CsGaS3 (cesium gallium sulfide) in P21/c, #14, Ge_Ga, substituted fraction x = 1/8; DFT-r2SCAN; unit cell dimension a 7.670 angstrom; length of lattice vector b 12.62 angstrom; length of lattice vector c 6.501 angstrom; average of the 4 shortest interatomic distances from the doping site 2.399 angstrom; relative variation of the volume per atom 0.669 %
Ba3Ga4Si2 (barium gallium silicide) in C2/m, #12; DFT-r2SCAN; unit cell dimension a 12.70 angstrom; length of lattice vector b 4.305 angstrom; length of lattice vector c 9.048 angstrom
Ag2CuSnSe4 (silver copper tin selenide) in I-42m, #121; DFT-r2SCAN; unit cell dimension a 5.705 angstrom; length of lattice vector c 12.48 angstrom
Mg-Ir-Cu-Al compound MgIrCuAl in F-43m, #216; DFT-r2SCAN; unit cell dimension a 6.056 angstrom
Sr2FeNbO6 (strontium iron niobium oxide) in Fm-3m, #225, Ge_Fe, substituted fraction x = 1/4; DFT-r2SCAN; unit cell dimension a 7.931 angstrom; average of the 6 shortest interatomic distances from the doping site 1.919 angstrom; relative variation of the volume per atom -0.885 %
Pb2SnS2Te in P-3m1; DFT-r2SCAN; unit cell dimension a 4.320 angstrom; length of lattice vector c 10.56 angstrom; density 7.053 g/cm3; mean distance to the closest neighbouring atom 3.012 angstrom; minimum interatomic distance 2.951 angstrom
SrRh2As2 (strontium rhodium arsenide) in P21/c, #14; DFT-r2SCAN; unit cell dimension a 4.226 angstrom; length of lattice vector b 11.40 angstrom; length of lattice vector c 8.433 angstrom; vs expt.: a = 4.212, b = 11.056, c = 8.43 Å (monoclinic alpha phase, single crystal, 300 K, single-crystal XRD, on the paper's own axes)
V2AlC MAX phase in P63/mmc, #194, Pb_V, dopant: Pb, 25%; DFT-PBEsol (remark: doubtful: the cells may differ in a second way, such as a distortion that only some of them made, so their differences needn't come from the stated change); unit cell dimension a 2.982 angstrom; length of lattice vector c 14.52 angstrom; average of the 3 shortest interatomic distances from the doping site 2.742 angstrom; relative variation of the volume per atom 19.61 %
Ag-Al compound Ag4Al in I4/m, #87; DFT-r2SCAN; unit cell dimension a 6.412 angstrom; length of lattice vector c 4.084 angstrom; density 9.068 g/cm3; mean distance to the closest neighbouring atom 2.833 angstrom; minimum interatomic distance 2.830 angstrom
Zn3S2Te in P63mc, Se substituting for Te, 1 in 6; DFT-r2SCAN; unit cell dimension a 3.965 angstrom; length of lattice vector c 19.48 angstrom; average of the 4 shortest interatomic distances from the doping site 2.429 angstrom; relative variation of the volume per atom -1.403 %
NbPt6Sn in P4/mmm; DFT-r2SCAN; unit cell dimension a 3.992 angstrom; length of lattice vector c 8.053 angstrom
HfGe2 (hafnium germanide) in P3212, #153, Zr_Hf, substituted fraction x = 1/9; DFT-r2SCAN; unit cell dimension a 5.108 angstrom; length of lattice vector c 7.024 angstrom; average of the 10 shortest interatomic distances from the doping site 2.886 angstrom; relative variation of the volume per atom 0.345 %